Simulation summary

With rev-vdW-DF2, we obtain for orthorhombic Cl2I2Ta in Immm, No. 71 an enthalpy of formation of -1.2 eV per atom. Calculations on trigonal Hf2O6Sn in P-3m1, No. 164 with SevenNet-l3i5 (machine-learned potential) yield an enthalpy of formation of -2.8 eV per atom. With PET-OMAD-S (machine-learned potential), we obtain for monoclinic BGaIn4Sb6 in Cm, No. 8 an enthalpy of formation of 0.1 eV per atom. Calculations on Hg5Se2Te3 in Cm with r²SCAN+D4 (remark: doubtful: it includes the strain energy of another functional's geometry) yield an enthalpy of formation of -0.2 eV per atom. Calculations on tetragonal Fe3Pt3ScTa in P-4m2, No. 115 with AM05 (remark: doubtful: it includes the strain energy of another functional's geometry) yield an enthalpy of formation of -0.5 eV per atom. With SevenNet-l3i5 (machine-learned potential), we obtain for TlI-type silver chloride an enthalpy of formation of -0.4 eV per atom. As measured, AgCl (Fm-3m) has a formation enthalpy of -127.07 kJ/mol (298.15 K). With PBEsol, we obtain for cubic C3NTa4 in Pm-3m, No. 221 an enthalpy of formation of -0.9 eV per atom. With PET-OMat-S (machine-learned potential), we obtain for trigonal C2GeSi2Sn in P3m1, No. 156 an enthalpy of formation of 0.4 eV per atom. With PBEsol, we obtain for orthorhombic CoCs2Se2 in Ibam, No. 72 (remark: not the ground state) an enthalpy of formation of -0.7 eV per atom. Calculations on hexagonal LaPtSb in P-6m2, No. 187 with r²SCAN yield an enthalpy of formation of -1.3 eV per atom. Calculations on rhombohedral AlInSb2 in R3m, No. 160 with PBE yield an enthalpy of formation of -0.1 eV per atom. Calculations on orthorhombic Ag5CuSn2 in Pmm2, No. 25 with r²SCAN (remark: doubtful: it includes the strain energy of another functional's geometry) yield an enthalpy of formation of 0.1 eV per atom. With r²SCAN, we obtain for monoclinic Al3N6Sc2Y in Cm, No. 8 an enthalpy of formation of -1.6 eV per atom. With LDA, we obtain for tetragonal Cu3Pt in P4/mmm, No. 123 an enthalpy of formation of -0.1 eV per atom. In the lab, Cu3Pt (Pm-3m) shows a formation enthalpy of -43.2 kJ/mol, or -0.112 eV per atom. Calculations on trigonal Co2Cu in P-3m1, No. 164 with r²SCAN (remark: doubtful: it includes the strain energy of another functional's geometry) yield an enthalpy of formation of 0.1 eV per atom. Calculations on tetragonal Hg4SeTe3 in I-42m, No. 121 with SCAN (remark: doubtful: it includes the strain energy of another functional's geometry) yield an enthalpy of formation of -0.2 eV per atom.